revM06 run on monoclinic strontium dialuminate (SrAl4O7) [C2/c], Hf substituting for Al (HfAl) (site 2 of 2), 1 out of 8 finished: calculated largest spacing between adjacent energy levels near the Fermi level = 4.155 eV, calculated energy gap between occupied and unoccupied states = 2.220 eV, total spin moment ms of the cell = 0.999 μB, highest spin magnetic moment among all atomic sites = 0.296 μB [measured: SrAl4O7 (C2/c): optical gap 5.11 eV (powder, doped with 15% Dy3+, combustion synthesis, UV absorption)]
r²SCAN+rVV10 run on NaSr2LaS4 [P2/m], neutral Sr vacancy (site 1 of 2), 32-atom cell (remark: doubtful: the moment doesn't fit the electron count, so bands are partly filled on this k-mesh) finished: calculated largest spacing between adjacent energy levels near the Fermi level = 2.077 eV, calculated energy gap between occupied and unoccupied states = 0.000 eV
HSE06+D3(BJ) run on In8Te3Se4S [P3m1], Bi substituting for Se (site 3 of 4), 1 in 12 (remark: doubtful) finished: calculated largest spacing between adjacent energy levels near the Fermi level = 0.461 eV, total spin moment ms of the cell = 1 μB
hybrid DFT (HSE06) run on In3Ga4P7 [R3m] finished: calculated largest spacing between adjacent energy levels near the Fermi level = 1.605 eV, calculated energy gap between occupied and unoccupied states = 1.605 eV
DFT (r2SCAN) run on rhombohedral calcium zirconium trioxide (CaZrO3) [R-3], Cl substituting for O (ClO), 1 out of 18 finished: calculated largest spacing between adjacent energy levels near the Fermi level = 4.651 eV, calculated energy gap between occupied and unoccupied states = 0.000 eV
hybrid DFT (HSE06) run on zincblende indium monophosphide, In-site Er, substitution level 1/16 (remark: doubtful) finished: calculated largest spacing between adjacent energy levels near the Fermi level = 1.557 eV [measured: undoped InP (zincblende, F-43m): band gap 1.29 eV (300 K)]
hybrid DFT (HSE06) run on triclinic cesium calcium cadmium telluride (Cs2CaCd2Te4) [P-1], Rb substituting for Cs (RbCs), 1 out of 8 finished: calculated largest spacing between adjacent energy levels near the Fermi level = 2.339 eV, calculated energy gap between occupied and unoccupied states = 2.339 eV
B3LYP run on tetragonal YNbO4 [I41/a], Te substituting for Nb, 10% Te finished: calculated largest spacing between adjacent energy levels near the Fermi level = 2.195 eV, calculated energy gap between occupied and unoccupied states = 1.921 eV, total spin moment ms of the cell = 1 μB, highest spin magnetic moment among all atomic sites = 0.167 μB [measured: undoped YNbO4 (C2/c): band gap 4.4 eV (transmittance)]
MS2 run on trigonal GaGeO3 [P-31m], Al substituting for Ga (AlGa), 1 out of 6 finished: calculated largest spacing between adjacent energy levels near the Fermi level = 2.867 eV, calculated energy gap between occupied and unoccupied states = 2.867 eV
TASK run on Chevrel-phase Mo3S4 finished: calculated largest spacing between adjacent energy levels near the Fermi level = 0.562 eV, calculated energy gap between occupied and unoccupied states = 0.000 eV [measured: band gap 0 eV (Mo6PbS8 type, a metal, no gap)]
DD-r²SCANH run on tetragonal Al7PSb6 [I-4m2], neutral P-on-Al antisite (PAl) (site 1 of 4), 28 atoms/cell finished: calculated largest spacing between adjacent energy levels near the Fermi level = 0.253 eV, calculated energy gap between occupied and unoccupied states = 0.000 eV
DD-PBE0 run on hexagonal YGaO3 [P6_3cm], Cd substituting for Y (CdY) (site 1 of 2), 1 out of 6 finished: calculated largest spacing between adjacent energy levels near the Fermi level = 3.780 eV, total spin moment ms of the cell = 1 μB, highest spin magnetic moment among all atomic sites = 0.138 μB
PBE0-1/3 run on triclinic rubidium chloride (RbCl3) [P-1], S substituting for Cl (SCl) (site 2 of 3), 1 out of 18 finished: calculated largest spacing between adjacent energy levels near the Fermi level = 3.658 eV, calculated energy gap between occupied and unoccupied states = 3.658 eV, total spin moment ms of the cell = 1 μB, highest spin magnetic moment among all atomic sites = 0.463 μB
DFT (r2SCAN) run on wurtz-stannite MgCu2SiSe4, Cl substituting for Se (ClSe) (site 1 of 3), 1 out of 16 finished: calculated largest spacing between adjacent energy levels near the Fermi level = 0.690 eV, calculated energy gap between occupied and unoccupied states = 0.690 eV
HSE06+D3(BJ) run on trigonal Y2H2BrI3 [P3m1], neutral Ar interstitial (Ar_i), 32 atoms/cell finished: calculated largest spacing between adjacent energy levels near the Fermi level = 3.868 eV, calculated energy gap between occupied and unoccupied states = 3.868 eV
DSH run on tetragonal barium dioxide finished: calculated largest spacing between adjacent energy levels near the Fermi level = 5.569 eV, calculated energy gap between occupied and unoccupied states = 5.569 eV